Simulation summary

compound, space group, functional, V/N [Å³ per atom], observed
rhombohedral Ge3CSi12, No. 146, GFN1-xTB (tight binding), 19, -
ScInO3, R3c, MACE-MPA-0 (machine-learned potential), 13, -
cubic Li2AuSn, No. 216, PET-OMat-S (machine-learned potential), 17, volume = 16.68 Å³/atom (diffraction)
indium monoantimonide, -, PBE+D4, 35, volume = 34.12 Å³/atom (diffraction)
rhombohedral MgAu, No. 166, MACE-MPA-0 (machine-learned potential), 18, MgAu (Pm-3m): volume = 17.48 Å³/atom (diffraction)
AgInTe2, P-4m2, PBEsol, 33, AgInTe2 (I-42d): volume = 33.02 Å³/atom (diffraction)
chalcopyrite CuGaS2, I-42d, LDA, 18, volume = 18.72 Å³/atom (diffraction)
orthorhombic Ga3AlP3Sb, No. 25, PBEsol, 22, -
AlGaN2, P4/mmm, PET-OMat-S (machine-learned potential), 9, -
rhombohedral Li2NbBiO6, No. 148, PBE, 12, -
cubic perovskite cesium cadmium tribromide, No. 221, r2SCAN, 34, volume = 30.28 Å³/atom (diffraction)
BaSr3, Fm-3m, PBEsol, 53, -